DFT results

- tetragonal NbW$_2$CrP$_2$ in #99, (110) surface plane, 4.5 Å film: PET-OMat-S (machine-learned potential) surface energy per unit area 1.76 J/m²
- cubic zirconium(IV) silicate in #216, (110) surface plane, 8.8 Å film: PW91 surface energy per unit area 1.43 J/m²
- CdI2-type palladium ditelluride, bromine replacing tellurium, under +0.8% of biaxial strain in the (0001) plane, 1 in 18: DFT (PBEsol) ΔE$_{sub}$ 0.08 eV
- rhombohedral Zr$_3$CN in #148, (0001) surface plane, 21.1 Å film: DFT (PBEsol) density of states N(E) averaged over approximately E$_F$ ± 0.2 eV 0.695 states/eV per atom
- SrPtAs in P63/mmc, (11-20) surface, 6.4 Å film: DFT (PBE) density of states N(E) averaged over approximately E$_F$ ± 0.4 eV 0.884 states/eV per atom
- rhombohedral CuZn in #166, (11-20) surface plane, 5.3 Å film: PBE+D3 (remark: doubtful: it includes the strain energy of another functional's geometry) surface energy per unit area 1.82 J/m²
- cubic perovskite strontium metasilicate, neutral strontium vacancy, 40-atom cell, from the pure elements: DFT (r2SCAN) formation enthalpy 8.97 eV
- Al$_5$GaTe$_3$Se$_3$, freestanding sheet: DFT (r2SCAN) (remark: doubtful) E$_{vac}$ − E$_{CBM}$ 3.46 eV
- trigonal WMoN$_2$ in #156, neutral boron interstitial defect, 32-atom cell, from the pure elements: MACE-MPA-0 (machine-learned potential) (remark: doubtful) formation enthalpy 3.79 eV
- tetragonal tin ditelluride in #141, neutral copper interstitial defect, 24-atom cell, Sn-rich: r2SCAN+SOC (remark: doubtful: it includes the strain energy of another functional's geometry) formation enthalpy -0.14 eV
- monoclinic Ge$_5$Si in #4, neutral germanium vacancy (site 2 of 4), 24-atom cell, Ge-rich: optB88-vdW (remark: doubtful: it includes the strain energy of another functional's geometry) formation enthalpy 1.90 eV
- BaCuP in P63/mmc, (11-20) surface, 4.2 Å film: DFT (PBE) E$_{vac}$ − E$_{CBM}$ 1.92 eV
- orthorhombic HfGeTe$_4$ in #36, neutral germanium vacancy, 36-atom cell, from the pure elements: PBE+D3(BJ) (remark: doubtful) formation enthalpy 1.53 eV
- rhombohedral In$_4$Si$_3$GeO$_{14}$ in #166: DFT (PBE) (remark: doubtful: the cell and its end members may not have kept one structure) formation energy referenced to the Fd-3m phases of In$_2$Ge$_2$O$_7$ and In$_2$Si$_2$O$_7$ -2.794 meV/atom
- tetragonal YScN$_2$ in #123, (110) surface plane, 7.1 Å film: DFT-LDA ionization potential 3.50 eV
- rhombohedral In$_2$Al$_3$As$_4$Sb in #160, neutral arsenic vacancy (site 3 of 4), 30-atom cell, from the pure elements: MACE-MPA-0+D3(BJ) (machine-learned potential) formation enthalpy 1.97 eV
- YAg2 in I4/mmm, (100) surface, 9.1 Å film: DFT-LDA density of states N(E) averaged over approximately E$_F$ ± 0.2 eV 0.579 states/eV per atom
- HfZrTi2N4 in I4/mmm: SevenNet-l3i5 (machine-learned potential) heat of formation -1.71 eV per atom
- β-gallium sesquiselenide: PET-OMAD-S+D3(BJ) (machine-learned potential) heat of formation -0.53 eV per atom; vs measured: Ga2Se3 (phase not stated): formation enthalpy = -406 kJ/mol
- LaPt5 in P6/mmm: DFT (r2SCAN) density of states N(E) averaged over approximately E$_F$ ± 0.4 eV 0.612 states/eV per atom
- wurtzite gallium monophosphide: PBE+D3 calculated E$_g$ 1.42 eV; vs measured: GaP (P63mc): band gap = 2.19 eV (nanostructure, film, 10 K, photoluminescence excitation)
- tetragonal In$_3$GaTe$_4$ in #121, (100) surface plane, 4.1 Å film: DFT (PBE) ionization potential 4.54 eV
- orthorhombic Ba$_3$P$_4$ in #43, (010) surface plane, 13.8 Å film: PBE+D4 (remark: doubtful: it includes the strain energy of another functional's geometry) surface energy per unit area 0.58 J/m²
- wurtzite indium monophosphide in #186, (10-10) surface plane, 14.6 Å film: DFT (PBE) E$_{vac}$ − E$_{CBM}$ 4.30 eV; vs measured: InP (cubic, F-43m): electron affinity = 4.4 eV
- trigonal PdNiSeTe in #156: DFT (PBE) heat of formation -0.21 eV per atom
- Nb4C3 in R-3m, B substituting for C (site 2 of 2), 1 in 12: RPBE (remark: doubtful: it includes the strain energy of another functional's geometry) ΔE$_{sub}$ 0.29 eV
- orthorhombic TaNb$_2$Ge$_6$ in #21: r2SCAN+rVV10 (remark: doubtful: it includes the strain energy of another functional's geometry) formation energy referenced to the P6222 phases of TaGe$_2$ and NbGe$_2$ -0.679 meV/atom
- orthorhombic Ca$_5$Si$_3$ in #69, nickel replacing silicon (8-fold site), 1 in 12: DFT (PBEsol) density of states N(E) averaged over approximately E$_F$ ± 0.4 eV 0.482 states/eV per atom
- alpha-GeTe in R3m, (11-20) surface, 6.2 Å film: MACE-MPA-0 (machine-learned potential) surface energy per unit area 0.36 J/m²
- tetragonal ZnHgS$_2$ in #115: Stillinger-Weber (force field) V/N 22.3 Å³ per atom
- cubic NaGa$_3$ in #225: MACE-MPA-0 (machine-learned potential) C11 35.44 GPa, C12 37.94 GPa, C44 3.78 GPa
- triclinic WAl$_4$ in #1, neutral aluminum vacancy (site 1 of 7), 30-atom cell, W-rich: DFT (PBEsol) (remark: doubtful: it relaxed to a cell whose proportions differ from the given one's by over 8%) formation enthalpy 2.93 eV